LaIr2B2N (I4/mmm), +1.6% uniaxial strain along [001], other dimensions held by PBEsol (remark: without LO-TO splitting) => highest-frequency Γ mode without LO–TO splitting 1058 cm⁻¹
NbRhGe (F-43m) by PBEsol (remark: without LO-TO splitting) => highest-frequency Γ mode without LO–TO splitting 246 cm⁻¹
BiLaO6Ti (No. 149), at the lattice parameters of LaZrBiO6 by SevenNet-l3i5 (machine-learned potential) (remark: without LO-TO splitting) => highest-frequency Γ mode without LO–TO splitting 573 cm⁻¹
Mo3NbW (No. 160) by MACE-MPA-0 (machine-learned potential) (remark: without LO-TO splitting) => highest-frequency Γ mode without LO–TO splitting 244 cm⁻¹
Cl5Cs2OTa (No. 107) by SevenNet-l3i5 (machine-learned potential) (remark: without LO-TO splitting) => highest-frequency Γ mode without LO–TO splitting 839 cm⁻¹
CCdNb2 (No. 194) by PBEsol (remark: without LO-TO splitting) => highest-frequency Γ mode without LO–TO splitting 670 cm⁻¹
InSn (No. 123) by SevenNet-0 (machine-learned potential) (remark: without LO-TO splitting) => highest-frequency Γ mode without LO–TO splitting 48 cm⁻¹
BaF6W (No. 225), under uniaxial strain of -2% in the [001] direction by r2SCAN (remark: without LO-TO splitting) => highest-frequency Γ mode without LO–TO splitting 644 cm⁻¹
Cl6Mo (No. 162), pressurized to 0.5 GPa by PET-OMAD-S+D3(BJ) (machine-learned potential) (remark: without LO-TO splitting) => highest-frequency Γ mode without LO–TO splitting 393 cm⁻¹
Cu3Sn4 (No. 12), at the lattice parameters of Au3Sn4 by HSE06 (remark: without LO-TO splitting) => highest-frequency Γ mode without LO–TO splitting 130 cm⁻¹
stannite Cu2ZnSiTe4 (I-42m), -1.5% uniaxial strain along [110] by r2SCAN (remark: without LO-TO splitting) => highest-frequency Γ mode without LO–TO splitting 351 cm⁻¹
BaF6Si (No. 225), under biaxial strain of +4.5% in the (001) plane, other dimensions fixed by PBEsol (remark: without LO-TO splitting) => highest-frequency Γ mode without LO–TO splitting 667 cm⁻¹
ordered Mg0.5Zn0.5O (No. 129), pressurized to 4.5 GPa by PBEsol (remark: without LO-TO splitting) => highest-frequency Γ mode without LO–TO splitting 580 cm⁻¹
AgAlBr6Rb2 (No. 225), at the lattice parameters of Rb2AgAlCl6 by PBEsol (remark: without LO-TO splitting) => highest-frequency Γ mode without LO–TO splitting 356 cm⁻¹
PdP2O6 (Pmna), +3% uniaxial strain along [100], other dimensions held by HSE06 (remark: without LO-TO splitting) => highest-frequency Γ mode without LO–TO splitting 1224 cm⁻¹
B2LaMo2N2Y (No. 99) by PBEsol (remark: without LO-TO splitting) => highest-frequency Γ mode without LO–TO splitting 1083 cm⁻¹
Cl4CsK2Rb (No. 10) by r2SCAN (remark: without LO-TO splitting) => highest-frequency Γ mode without LO–TO splitting 153 cm⁻¹
CuAl2-type NiTa2 by PET-OMAD-S (machine-learned potential) (remark: without LO-TO splitting) => highest-frequency Γ mode without LO–TO splitting 311 cm⁻¹
1T-HfS2, pressurized to 1 GPa by optB88-vdW (remark: without LO-TO splitting) => highest-frequency Γ mode without LO–TO splitting 339 cm⁻¹ [experiment: HfS2 (P-3m1) at ambient pressure: highest zone-centre phonon = 336 cm⁻¹ (single crystal, Raman scattering)]
PtV5 (No. 65) by PBEsol (remark: without LO-TO splitting) => highest-frequency Γ mode without LO–TO splitting 325 cm⁻¹
LaO4Ta (No. 36), -3% equibiaxial strain in (100) by r2SCAN (remark: without LO-TO splitting) => highest-frequency Γ mode without LO–TO splitting 857 cm⁻¹ [experiment: unstrained LaO4Ta (P21/c): highest zone-centre phonon = 832 cm⁻¹ (polycrystal, 97.5% dense, infrared reflectivity fit)]
Cs2NaNbSe4 (No. 121) by r2SCAN (remark: without LO-TO splitting) => highest-frequency Γ mode without LO–TO splitting 312 cm⁻¹
CdCuPd2 (No. 225), at the lattice parameters of ZnPd2Cu by r2SCAN (remark: without LO-TO splitting) => highest-frequency Γ mode without LO–TO splitting 243 cm⁻¹
Pd5Rh (No. 123), -2% equibiaxial strain in (100) by r2SCAN (remark: without LO-TO splitting) => highest-frequency Γ mode without LO–TO splitting 234 cm⁻¹
Al2CaO4 (No. 11), +2.4% uniaxial deformation along [100], cell otherwise fixed by PBEsol (remark: without LO-TO splitting) => highest-frequency Γ mode without LO–TO splitting 725 cm⁻¹
Ni6WZn (No. 123), +1% equibiaxial strain in (001) by r2SCAN (remark: without LO-TO splitting) => highest-frequency Γ mode without LO–TO splitting 281 cm⁻¹
AlVO4 (F-43m) by r2SCAN (remark: without LO-TO splitting) => highest-frequency Γ mode without LO–TO splitting 1055 cm⁻¹
AuIn2 (Fm-3m) by PBEsol+D3 (remark: without LO-TO splitting) => highest-frequency Γ mode without LO–TO splitting 130 cm⁻¹
Ga5N4As (I-4m2) by r2SCAN (remark: without LO-TO splitting) => highest-frequency Γ mode without LO–TO splitting 633 cm⁻¹
NiRhY2 (No. 123) by r2SCAN (remark: without LO-TO splitting) => highest-frequency Γ mode without LO–TO splitting 203 cm⁻¹
AlMnNiTi (No. 216) by PBEsol (remark: without LO-TO splitting) => highest-frequency Γ mode without LO–TO splitting 345 cm⁻¹
AsSc2Te (No. 194), under biaxial strain of -3% in the (0001) plane, other dimensions fixed by PBEsol (remark: without LO-TO splitting) => highest-frequency Γ mode without LO–TO splitting 290 cm⁻¹